Calculated properties

Crystal & Symmetry & System & Functional & Remark & Result & observed \\
\hline
C4S6 & P21/c & - & HSE06+D3(BJ) & - & atomic volume 18.7 Å3/atom & volume 19.62 Å³/atom (293 K, diffraction) \\
cubic CuPPd & #216 & - & vdW-DF-cx & - & ΔH$_{f}$ -0.16 eV atom⁻¹ & - \\
rhombohedral MgN$_{2}$Ti & #166 & +2% equibiaxial strain in (0001) & GGA-PBEsol & - & atomic volume 10.0 Å3/atom & - \\
orthorhombic Ag$_{3}$Al & #65 & - & PET-MAD-S 1.6 (machine-learned potential) & - & ΔH$_{f}$ -0.01 eV atom⁻¹ & - \\
In3Ga2P2Sb3 & R3m & - & MACE-MPA-0+D3(BJ) (machine-learned potential) & without LO-TO splitting & ω$_{max}$(Γ) 325 cm-1 & - \\
Mg3Zn3S2Se4 & Cm & +1% uniaxial strain along [010] & r²SCAN & - & E(ε) − E(0) 0.479 meV/atom; uniaxial stress (tension positive) 0.653 GPa & - \\
Al & Fm-3m & -1.2% uniaxial strain along [111] & r²SCAN & - & lattice parameter a 3.988 Å; D$_{calc}$ 2.826 g cm⁻³; average nearest-neighbour interatomic distance 2.805 Å; shortest Al–neighbor distance in the first coordination shell 2.805 Å; distance from Al to its farthest first-shell neighbor 2.835 Å; mean transverse strain ε$_{trans}$ 0.371 % & unstrained Al (Fm-3m): a = 4.05 Å (298 K, 99.996% purity); unstrained Al (fcc, Fm-3m): density 2.702 g/cm³ (293 K) \\
LiRh2Ga & Fm-3m & - & HSE & without LO-TO splitting & ω$_{max}$(Γ) 448 cm-1 & - \\
tetragonal F$_{2}$Ga$_{2}$MoO$_{8}$W & #115 & ε_[100] = +1.6%, uniaxial & GGA-PBEsol & - & softest optical mode frequency at q = 0 (negative if unstable) -49.24 cm-1 & - \\
NbPt5 & P2/m & - & r2SCAN+SOC & - & calculated electronic band gap 0.00 eV & - \\
trigonal Mo$_{2}$S$_{7}$SeW$_{2}$ & #156 & -0.75% equibiaxial strain in (0001) & GFN1-xTB (tight binding) & doubtful: it relaxed to a cell whose proportions differ from the given one's by over 8% & E(ε) − E(0) 1.286 meV/atom; average in-plane stress (tensile positive) -1.601 GPa & - \\
tetragonal CaGePdSi$_{2}$ & #107 & - & GGA-PBEsol & - & N(E) within ~0.2 eV of E$_{F}$ 0.292 states/eV per atom; isotropic shear modulus μ (Hill approximation) 32.78 GPa; Hill-averaged Young's modulus 88.15 GPa; elastic modulus C$_{11}$ 121.8 GPa; elastic modulus C$_{12}$ 73.49 GPa; elastic modulus C$_{13}$ 79.36 GPa & - \\